MgHg$_3$S$_3$Se (R3m, no. 160) was studied in PET-MAD-S 1.6 (machine-learned potential), where its formation energy from the elements equals -0.58 eV per atom.
Within BEEF-vdW, a neutral missing iridium atom (v$_\text{Ir}$) (next to 3 Ca and 6 Sn) in CaIrSn (P31m, no. 157) (27-atom cell, μ$_i$ = μ$_i$(pure element)) (remark: doubtful: it includes the strain energy of another functional's geometry) is found to have a ΔE$_f$ of 1.63 eV.
A tellurium dopant on a selenium site (Te$_\text{Se}$) in HfSn$_2$Se$_6$ (R$\bar{3}$, no. 148) (sublattice concentration 1/24) was studied in PET-OMat-S+D3(BJ) (machine-learned potential), where its energy of substitution equals 0.53 eV.
A bromine dopant on a selenium site (Br$_\text{Se}$) in W$_3$VS$_7$Se (P3m1, no. 156) (sublattice concentration 1/4) was studied in MACE-MPA-0 (machine-learned potential) (remark: doubtful: it includes the strain energy of another functional's geometry), where its energy of substitution equals 1.05 eV.
A platinum dopant on a tin site (Pt$_\text{Sn}$) in NiAs-type SnCu (sublattice concentration 1/16) was studied in AM05, where its density of states N(E) averaged over approximately E$_F$ ± 0.4 eV equals 0.351 states/eV per atom.
Within EV93, Ni2InZn (I4/mmm) is found to have a density of states N(E) averaged over approximately E$_F$ ± 0.4 eV of 0.560 states/eV per atom.
TiCrMnAl (F$\bar{4}$3m, no. 216) was studied in PBEsol, where its stiffness matrix element C12 equals 108.6 GPa, its stiffness matrix element C44 equals 99.89 GPa, its largest local magnetic moment (spin contribution) equals 2.117 Bohr magnetons, its VRH Poisson's ratio equals 0.267, its longitudinal sound speed in the polycrystalline material equals 6.785 km s⁻¹ and its S-wave velocity of the polycrystalline material equals 3.827 km s⁻¹.
Within SOGGA11, Sr$_3$CaPt$_2$Pd (R3m, no. 160) is found to have a density of states N(E) averaged over approximately E$_F$ ± 0.4 eV of 0.375 states/eV per atom and an energy of mixing ΔE$_{mix}$ (reference states: Ca$_4$Pt$_2$Pd and Sr$_4$Pt$_2$Pd, both in space group R$\bar{3}$m) of 18.49 meV/atom.
Within r2SCAN, CaTi2Ga4 (I4/mmm) is found to have a density of states N(E) averaged over approximately E$_F$ ± 0.2 eV of 0.781 states/eV per atom.
The (010) face of Te (P2$_1$2$_1$2$_1$, no. 19) (12.7 Å thin film) was studied in HSE06, where its computed E$_{gap}$ equals 0.71 eV. When bulk Te (P3121) is measured, the band gap is 0.33 eV.
Mn$_2$Fe$_2$Co (Cm, no. 8) was studied in HSE06, where its density of states N(E) averaged over approximately E$_F$ ± 0.4 eV equals 0.940 states/eV per atom.
Within PBEsol, the (10$\bar{1}$1) face of Ta$_2$C (P$\bar{3}$1m, no. 162) (10.1 Å thin film) is found to have a density of states N(E) averaged over approximately E$_F$ ± 0.2 eV of 0.501 states/eV per atom.
Within HSE06+D3(BJ), W$_6$PCl$_{17}$ (Imm2, no. 44) (remark: doubtful: a missing or small moment may come from starting with too little spin, or none) is found to have a computed largest energy gap near the Fermi level of 0.484 eV and a computed highest occupied to lowest unoccupied eigenvalue gap of 0.360 eV.
The (11$\bar{2}$0) face of RhCo (P$\bar{3}$m1, no. 164) (7.8 Å thin film) was studied in r2SCAN, where its vacuum work function equals 4.45 eV.
Within HSE06, neutral calcium on the antimony site (Ca$_\text{Sb}$) in Ca$_2$Pt$_3$Sb (R$\bar{3}$m, no. 166) (24-atom host supercell) is found to have a density of states N(E) averaged over approximately E$_F$ ± 0.4 eV of 0.411 states/eV per atom.
Nb$_4$C$_2$SiSn (P$\bar{6}$m2, no. 187) was studied in LDA, where its density of states N(E) averaged over approximately E$_F$ ± 0.4 eV equals 0.484 states/eV per atom.
Within PBEsol, Sc$_3$HfC$_2$Sb$_2$ (P3m1, no. 156) is found to have a density of states N(E) averaged over approximately E$_F$ ± 0.4 eV of 0.421 states/eV per atom.
PdAgO$_2$ (P2/m, no. 10) was studied in PBEsol+DMFT, where its largest paramagnetic-state d-shell local moment at long times equals 0.045 Bohr magnetons and its max. instantaneous d moment equals 1.127 Bohr magnetons.
Within PBEsol+U, Li substituting for Zn (4-fold site) in Zn2TiO4 (Imma) (1 in 8) (remark: doubtful) is found to have a total magnetic moment per cell of 0.248 Bohr magnetons and a largest local magnetic moment (spin contribution) of 0.040 Bohr magnetons.
The (11$\bar{2}$0) face of HgZn$_2$Se$_2$Te (P3m1, no. 156) (8.4 Å thin film) was studied in r2SCAN+rVV10, where its E$_{vac}$ − E$_{CBM}$ equals 4.13 eV.
A neutral missing indium atom (v$_\text{In}$) in In$_2$Se$_5$ (I4/m, no. 87) (28-atom host supercell) was studied in r2SCAN50, where its computed largest energy gap near the Fermi level equals 1.571 eV, its total magnetic moment per cell equals 2.999 Bohr magnetons and its largest local magnetic moment (spin contribution) equals 0.272 Bohr magnetons.
Within r2SCAN, the (100) face of W$_7$Ag (Cmmm, no. 65) (4.7 Å thin film) is found to have a density of states N(E) averaged over approximately E$_F$ ± 0.2 eV of 0.689 states/eV per atom.
Within r2SCAN+rVV10, PbI$_2$ (P3m1, no. 156) is found to have a mean atomic volume of 42.4 Å³/atom. In experiments on PbI2 (R-3m), the volume is 41.84 Å³/atom (diffraction).
Within r2SCAN, Fe$_2$TlS$_2$ (I4/mmm, no. 139) is found to have a mean atomic volume of 17.4 Å³/atom.
Within r2SCAN, the (110) surface of Pd5CuIn4 (P4/mmm) (9.1 Å film) is found to have an average nearest-neighbor distance ⟨d$_{NN}$⟩ of 2.700 angstrom, a separation of the film's two opposite outermost atomic planes of 7.323 angstrom and a shortest interatomic distance d$_{min}$ of 2.580 angstrom.
A gold dopant on a palladium site (Au$_\text{Pd}$) in La$_2$Ir$_3$PdAl$_4$ (P$\bar{4}$m2, no. 115) (sublattice concentration 1/4) was studied in SevenNet-l3i5 (machine-learned potential) (remark: doubtful: it relaxed to a cell whose proportions differ from the given one's by over 8%), where its energy of substitution equals 0.56 eV.
Within HSE06, a phosphorus dopant on an oxygen site (P$_\text{O}$) (next to 1 Zn) in Sr$_2$ZnO$_3$ (Immm, no. 71) (sublattice concentration 1/15) is found to have a computed largest energy gap near the Fermi level of 1.463 eV, a computed highest occupied to lowest unoccupied eigenvalue gap of 1.463 eV, a total magnetic moment per cell of 1 Bohr magnetons and a largest local magnetic moment (spin contribution) of 0.388 Bohr magnetons.
The (010) face of BaN$_6$ (P2$_1$/m, no. 11) (4.3 Å thin film) was studied in PBEsol, where its E$_{vac}$ − E$_{CBM}$ equals 2.27 eV.
The (101) surface of Y3Ag2In (P4/mmm) (6.8 Å film) was studied in r2SCAN, where its density of states N(E) averaged over approximately E$_F$ ± 0.2 eV equals 0.709 states/eV per atom.
Heusler MnCo2Si (Fm-3m) was studied in r2SCAN, where its density of states N(E) averaged over approximately E$_F$ ± 0.4 eV equals 0.297 states/eV per atom, its near-E$_F$ spin polarization equals 87.70 % and its largest local magnetic moment (spin contribution) equals 3.151 Bohr magnetons. Experiment gives it an ordered moment of 3.6 μB (L21, for Mn).
Within PBEsol, the (100) surface of HfFe4Ge6 (I-42m) (9.1 Å film) is found to have a total magnetic moment per atom of 0.26 μB/atom.
Hf$_6$RhSn$_2$ (P$\bar{6}$2m, no. 189) was studied in rev-vdW-DF2, where its density of states N(E) averaged over approximately E$_F$ ± 0.4 eV equals 0.839 states/eV per atom.